Computed values

Formula	Symmetry	System	Theory	Result	experiment
trigonal Al2BN3	No. 156	-	DFT (r2SCAN)	hole mass (harmonic mean over directions) 0.791 m_e	-
tetragonal CoFeNi	No. 107	-	DFT (LDA)	density of states within about 0.2 eV of the Fermi level 1.497 states/eV per atom; mean Fermi velocity 1.632 10⁵ m/s; spin polarisation near the Fermi level -71.70 %; largest spin moment on one atom 2.559 μB	-
monoclinic Co2O4PdPt	No. 12	(010)-plane biaxial strain: -1%	SevenNet-l3i5 (machine-learned potential)	energy relative to the unstrained cell 2.311 meV/atom; mean in-plane stress, positive in tension -3.450 GPa	-
BN	P-6m2	started as WC type	GFN1-xTB (tight binding)	volume 6 Å³ per atom	BN (F-43m): volume 5.91 Å³/atom (diffraction)